Simulation summary

Q: What does r2SCAN give for the (1 0 0) rutile-type zirconia surface (9.8 Å thick)?
A: The IP is 7.93 eV.

Q: What does PET-OMat-S (machine-learned potential) give for In4GaP5 (space group R3m)?
A: The Hill shear modulus is 32.99 GPa, the VRH Young's modulus is 83.69 GPa, the stiffness matrix element C11 is 108.8 GPa, the stiffness matrix element C12 is 38.66 GPa, the stiffness matrix element C13 is 30.86 GPa and the stiffness matrix element C33 is 123.8 GPa.

Task: estimate the LDA result for the (11-20) InGaSbBi surface (space group R3m) (9.1 Å thick).
Answer: IP 4.40 eV

Q: What does PET-OMat-S (machine-learned potential) give for rutile HfO2 (space group P42/mnm)?
A: The volume per atom is 12.7 Å³ per atom.
In experiments on HfO2 (P21/c), the volume is 11.53 Å³/atom (diffraction).

Task: estimate the MACE-MPA-0+D3(BJ) (machine-learned potential) result for a zinc substitutional on indium (Zn_In) in InGaSSe (space group R3m) (1 of 7 replaced).
Answer: substitution energy 0.02 eV

Q: What does PBE give for the (1 1 0) BeCo surface (space group Pm-3m) (7.3 Å thick)?
A: The electron work function is 4.96 eV.

Q: What does PBE0 give for the (11-20) surface of geikielite (MgTiO3) (space group R-3) (10.2 Å film)?
A: The IP is 8.28 eV.

Task: estimate the r2SCAN result for Ta5VN6 (space group P-6).
Answer: formation enthalpy -1.33 eV/atom

Q: What does HSE06@PBE give for the (1 0 0) NaLiGa2Te4 surface (space group I-4) (13.5 Å thick)?
A: The calculated E_g^dir is 2.270 eV.

Q: What does PET-OMat-S (machine-learned potential) give for the (11-20) HfZr surface (space group P-6m2) (9.7 Å thick)?
A: The specific surface energy is 1.75 J/m2.

Q: What does PBE give for the (1 0 0) matlockite-type barium hydride chloride surface (6.5 Å thick)?
A: The CBM depth below vacuum is 1.28 eV.

Task: estimate the PBEsol result for AgLiH4N2 (space group Fdd2).
Answer: mass per unit volume 2.461 g/cm³, mean distance to the closest neighbouring atom 1.269 Å, cell parameter a 7.830 Å, b-axis length 8.589 Å, unit-cell parameter c 11.79 Å and mean nearest-neighbour (NN) distance of silver for a coordination number of 15 2.793 Å

Q: What does PBE give for a sheet of Bi2Te2Se (space group R-3m) (2 layers)?
A: The electron band mass is 0.08 m_0.

Q: What does PBE give for a sodium substitutional on silver (Na_Ag) in silver subfluoride (Ag2F) (space group P-3m1) (12.5% Na substitution) (remark: doubtful: the k-mesh, or the interpolation on it, may be too coarse)?
A: The electronic density of states near the Fermi level (within about 0.4 eV) is 0.117 states/eV per atom.

Q: What does SevenNet-0 (machine-learned potential) give for InAlO3 (space group C2/m)?
A: The volume per atom is 12.2 Å³ per atom.

Q: What does PBE give for a (1 1 0) slab of GaP (gallium phosphide) (5.8 Å thick)?
A: The IP is 5.44 eV.
In experiments on the (110) surface of GaP (F-43m), the ionisation energy is 6.01 eV ((110) face).

Task: estimate the HSE06 result for the (0 1 0) orthorhombic dicalcium germanide surface (9.6 Å thick).
Answer: calculated band gap 0.40 eV

Task: estimate the PBEsol+D3 result for CdZn2SSe2 (space group P3m1).
Answer: calculated band gap 1.33 eV

Q: What does PBE give for a (0 0 1) slab of S (sulfur) (space group Cmmm) (15.5 Å thick)?
A: The electron work function is 5.86 eV.
Experimentally, S (Fddd) has a work function of 5.4 eV.

Task: estimate the PBEsol result for the (001) surface of fcc Ir (space group Fm-3m) (3.8 Å film).
Answer: specific surface energy 3.29 J/m2

Q: What does PBE give for a neutral vacancy on the tin sublattice (V_Sn) in KRbSn2O3 (space group R-3m) (supercell of 28 atoms)?
A: The largest local spin magnetic moment μ_spin is 0.000 Bohr magnetons.

Q: What does r2SCAN+D3(BJ) give for the (11-20) surface of CaSiGe (space group R3m) (5.8 Å film)?
A: The electronic density of states near the Fermi level (within about 0.2 eV) is 0.759 states/eV per atom.

Q: What does PBEsol give for a neutral sulfur-on-carbon antisite (S_C) in Ga2CS (space group R3m) (supercell of 28 atoms)?
A: The average displacement of first-nearest-neighbor atoms away from the defect site is 0.356 Å and the largest displacement of a host atom is 0.398 Å.

Q: What does PBE+D3(BJ) give for As substituting for S (next to 3 Zr) in ZrMoS4 (space group P-6m2) (25% As)?
A: The cell parameter a is 3.236 Å, the unit-cell parameter c is 12.77 Å, the mean dopant-site bond length (CN = 3) is 2.876 Å and the relative change in mean atomic volume is -0.061 %.